Simulation summary

formula & symmetry & system & method & remark & result & experiment \\
\hline
InAlPAs & Pmm2 & - & GW (G0W0 from PBE) & - & computed band gap 1.50 eV & - \\
intermetallic Ni$_2$Ga$_3$ & P$\bar{3}$m1 & - & GGA-PBE & - & lattice constant a 4.071 Å; lattice constant c 4.934 Å; density 7.659 g/cm³; mean distance to the nearest neighbour 2.454 Å & a = 4.06, c = 4.9 Å (D5_13 type) \\
HfWCN & Pmn2$_1$ & - & GGA-PBE & doubtful: it includes the strain energy of another functional's geometry & formation energy -0.56 eV per atom & - \\
Hf3ZrO8 & P-4m2 & +3% biaxial strain in the (110) plane, other dimensions held & GGA-PBEsol & doubtful & hole mass (harmonic mean over directions) 1.549 m_e & - \\
In$_2$SSe$_2$ & P$\bar{3}$m1 & -2% biaxial strain in the (0001) plane & PET-OMat-S+D3(BJ) (machine-learned potential) & - & volume 23.7 Å³ per atom & - \\
TiMoCN & Cm & - & SevenNet-0 (machine-learned potential) & - & bulk modulus 237 GPa & - \\
θ-tantalum nitride & P$\bar{6}$m2 & at 12 GPa & GGA-PBEsol & - & density of states within about 0.2 eV of the Fermi level 0.035 states/eV per atom & - \\
auricupride (AuCu$_3$) & - & +0.75% shear strain between [110] and [001] & GGA-PBEsol & - & mean distance to the nearest neighbour 2.631 Å; shortest distance from Cu to its first shell of neighbours 2.631 Å; longest distance from Cu to its first shell of neighbours 2.645 Å & - \\
hafnium tantalum oxide (HfTa$_2$O$_6$) & I4/mmm & - & GGA-PBEsol & - & formation energy -2.81 eV per atom & - \\
copper(II) sulfide & F$\bar{4}$3m & - & GGA-PBE & - & density of states within about 0.2 eV of the Fermi level 0.848 states/eV per atom; mean Fermi velocity 4.779 10⁵ m/s & - \\
TiSi$_3$O$_8$ & C2/m & - & PBE0 & - & computed band gap 4.30 eV & - \\
ZnIn2SiO6 & R-3 & +2% biaxial strain in the (0001) plane & PET-MAD-S 1.6 (machine-learned potential) & - & energy relative to the unstrained cell 11.35 meV/atom; mean in-plane stress, positive in tension 8.476 GPa & - \\
Li2Ni2MnO6 & C2 & - & r²SCAN & - & magnetic moment 0.45 μB per atom & - \\
palladium & - & - & GGA-PBE & - & density of states within about 0.2 eV of the Fermi level 2.254 states/eV per atom; mean Fermi velocity 2.720 10⁵ m/s; shear modulus (Hill average) 48.69 GPa; Young's modulus (Hill average) 133.0 GPa; elastic constant C11 200.9 GPa; elastic constant C12 148.2 GPa & shear modulus 48 GPa (polycrystal, 298 K), Young's modulus 117 GPa (99.5% purity), C11 226.2 GPa (280 K), C12 176.04 GPa (fcc, single crystal, 300 K, adiabatic) \\
intermetallic Fe$_4$Co$_3$Ni & P4/mmm & - & GGA-PBEsol & - & volume 11.1 Å³ per atom & - \\
InAlSb2 & R3m & at 2 GPa & GGA-PBE & - & lattice constant a 4.481 Å; lattice constant c 21.97 Å; density 5.025 g/cm³; mean distance to the nearest neighbour 2.702 Å; shortest distance from Sb to its first shell of neighbours 2.657 Å; longest distance from Sb to its first shell of neighbours 2.825 Å & - \\
Ag$_2$ZnSiS$_4$ & P$\bar{3}$m1 & - & PBE+D3(BJ) & - & density of states within about 0.2 eV of the Fermi level 0.401 states/eV per atom & - \\
Rb$_2$TeCl$_3$Br$_3$ & R3m & +3% uniaxial strain along [11-20] & GGA-PBEsol & - & energy relative to the unstrained cell 1.147 meV/atom; uniaxial stress, positive in tension 0.392 GPa; hole mass (harmonic mean over directions) 1.809 m_e & - \\
NbMoS$_2$Se$_2$ & P3m1 & +0.8% biaxial strain in the (0001) plane & PBE+D3(BJ) & - & density of states within about 0.2 eV of the Fermi level 0.477 states/eV per atom; energy relative to the unstrained cell 1.489 meV/atom; mean in-plane stress, positive in tension 1.774 GPa & - \\
titanium chromium oxide (TiCrO$_4$) & Pmn2$_1$ & - & MACE-MPA-0 (machine-learned potential) & - & volume 11.3 Å³ per atom & - \\
In4AlN3As2 & R3m & - & PET-OMat-S (machine-learned potential) & - & formation energy -0.01 eV per atom & - \\
barium mercury iron sulfide (Ba$_2$HgFeS$_4$) & P4/mmm & -1% biaxial strain in the (110) plane & HSEsol & - & largest spin moment on one atom 3.263 μB & - \\
Tl$_6$PSbO$_6$ & Cm & - & GGA-PBE & - & mean distance from the P site to its 3 nearest neighbours 1.609 Å & - \\
ordered Sc$_{0.5}$Al$_{0.5}$N & R$\bar{3}$m & +1% biaxial strain in the (11-20) plane & vdW-DF-cx & without LO-TO splitting & highest zone-center phonon 670 cm⁻¹ & - \\
manganese telluride & P6$_3$/mmc & +3% biaxial strain in the (11-20) plane & MACE-MPA-0 (machine-learned potential) & - & volume 24.7 Å³ per atom & unstrained MnTe (Fm-3m): volume 26.73 Å³/atom (diffraction) \\
alpha-bismuth triborate & - & +1.5% biaxial strain in the (100) plane & PET-MAD-S 1.6 (machine-learned potential) & doubtful: it relaxed to a cell whose proportions differ from the given one's by over 8%; without LO-TO splitting & highest zone-center phonon 1434 cm⁻¹ & unstrained BiB3O6 (C2): highest zone-centre phonon 1484 cm⁻¹ (single crystal, 300 K, polarized infrared reflectivity) \\
lead tin chloride (PbSnCl$_4$) & C2/m & - & rev-vdW-DF2 & - & lattice constant a 10.76 Å; lattice constant b 4.433 Å; lattice constant c 7.679 Å; density 4.367 g/cm³; mean distance to the nearest neighbour 2.897 Å; β of the conventional cell 103.8 ° & - \\
ordered Sn$_{0.125}$Ge$_{0.125}$Si$_{0.75}$ & Pm & -0.75% uniaxial strain along [010] & GFN1-xTB (tight binding) & - & volume 23.2 Å³ per atom & - \\
cubic perovskite potassium magnesium fluoride & - & - & GGA-PBE & - & density 3.019 g/cm³; mean distance to the nearest neighbour 2.191 Å; lattice constant a 4.046 Å; mean distance from the Mg site to its 6 nearest neighbours 2.023 Å & density 3.15 g/cm³ (perovskite, single crystal, 293 K, bulk density), a = 3.978 Å \\
Zr$_2$CN & P4/mmm & -1.5% biaxial strain in the (100) plane & PBEsol+SOC & - & density of states within about 0.2 eV of the Fermi level 0.249 states/eV per atom; mean Fermi velocity 8.081 10⁵ m/s & - \\
antifluorite Na2Se & Fm-3m & +2% biaxial strain in the (110) plane & GGA-PBEsol & - & volume 26.5 Å³ per atom & unstrained Na2Se (Fm-3m): volume 26.31 Å³/atom (diffraction) \\
intermetallic Ta$_2$NbWAl$_{12}$ & Pmmm & - & GGA-PBEsol & - & lattice constant a 3.829 Å; lattice constant b 7.616 Å; lattice constant c 8.452 Å; density 6.484 g/cm³; mean distance to the nearest neighbour 2.695 Å; shortest distance from W to its first shell of neighbours 2.679 Å & - \\